Simulation summary

## orthorhombic Bi1 F2 N2 V1 (Cmmm), (010) surface, 3.8 Å thick film
LDA results
electronic DOS in a window of about ±0.2 eV centered on the Fermi energy: 0.710 states/eV per atom
spin polarization around the Fermi energy: 43.36 %
largest local magnetic moment (spin contribution): 0.780 μ_B

## VFe2Al (Fm-3m), (110) surface, 8.0 Å film
PBEsol results
remark: doubtful
electronic DOS in a window of about ±0.2 eV centered on the Fermi energy: 0.979 states/eV per atom

## Ga8 Pt1 Zn1, film, in (010) orientation,, approximately 12 Å thick, indexed in the unit cell of the ordered structure
PW91 results
electronic DOS in a window of about ±0.2 eV centered on the Fermi energy: 0.394 states/eV per atom

## L10 PtFe (P4/mmm)
PBE results
electronic DOS in a window of about ±0.2 eV centered on the Fermi energy: 0.626 states/eV per atom
average Fermi velocity: 5.194 10⁵ m/s
spin polarization around the Fermi energy: -35.63 %
largest local magnetic moment (spin contribution): 2.900 μ_B
experimental value: ordered moment 2.8 μB (for Fe, by neutron diffraction, on a bulk sample)